* Cs2GeAs2 (No. 72), neutral antisite Ge on the As sublattice (Ge_As), vs. pure elements, 30 atoms/cell: r²SCAN formation enthalpy 1.31 eV
* ZrS2 (R-3m), sheet, 3 layers: LDA E_vac − E_VBM 6.49 eV; vs measured: ZrS2 (P-3m1): ionisation energy = 6.9 eV (single crystal, (001) face, photoemission threshold)
* Ga3Mn3PtPd2Ba3 (No. 8): r²SCAN average DOS within approximately ±0.4 eV of the Fermi level 0.453 states/eV per atom, spin polarization near the Fermi level 17.31 %, maximum spin magnetic moment on a single atom 4.064 μ_B, energy of mixing ΔE_mix (reference states: BaPdMnGa and BaPtMnGa, both in space group R3m) -0.308 meV per atom
* monazite-type BiPO4 (P21/c), Si substituting for P, 25% Si: HSE06 (remark: doubtful: the cells may be in different spin or electronic states, so their differences needn't come from the stated change) computed maximum bandgap in the neighbourhood of the Fermi energy 4.128 eV; vs measured: BiPO4 (P21/c): optical gap = 3.8 eV (from a Tauc plot for an indirect gap, at an unstated temperature, by diffuse reflectance, on a powder)
* La3Te2S (P-3m1), (10-10) surface, 11.2 Å film: r²SCAN work function φ 3.17 eV
* Ga4Al3P7 (Imm2), neutral Al vacancy (site 2 of 2), 28-atom cell, from the pure elements: GGA-PBEsol (remark: doubtful) formation enthalpy 4.82 eV
* In2GaSb3 (C2/m), (001) surface, 16.8 Å film: HISS work function φ 4.57 eV
* Sc2SiSe (No. 63), (110) surface, 7.6-Å-thick slab: r²SCAN average nearest-neighbor distance 2.610 Å, vertical distance between the film's topmost and bottommost nuclei 6.715 Å, shortest nearest-neighbor distance 2.501 Å
* GaIr5NiFe5 (No. 1): GGA-PBEsol (remark: not the ground state) average distance from Ir to its 12 nearest neighbors 2.613 Å
* ZrIn3 (I4/mmm), neutral In vacancy (site 1 of 2), 36-atom cell: HSE06 average DOS within approximately ±0.4 eV of the Fermi level 0.382 states/eV per atom
* PbZnTe2, sheet: HSE06 E_vac − E_VBM 5.81 eV
* PdZn3 (I4/mmm), (100) surface, 5.5 Å film: r²SCAN E_surf 1.42 J/m^2
* Ba2OTe (P4/nmm), Sb substituting for Te, 25% Sb: r²SCAN lattice parameter along the a axis 5.106 Å, cell length c 9.967 Å, average bond length at the dopant site (14 nearest neighbors) 3.871 Å, atomic volume change ΔΩ/Ω0 0.518 %
* Mn3ZnO7 (No. 148), Cd incorporated on the Zn sublattice (Cd_Zn), 1/4 substitution: GGA-PBEsol (remark: not the ground state) substitution energy 0.95 eV
* Pt2SnHfSe8 (No. 10), Ga incorporated on the Pt sublattice (Ga_Pt) (site 2 of 2), 1/4 substitution: r2SCAN+rVV10 substitution energy 0.00 eV
* Pt3Cs2Te4 (No. 69), neutral missing Cs atom (v_Cs), vs. pure elements, 36 atoms/cell: GGA-PBEsol formation enthalpy 2.16 eV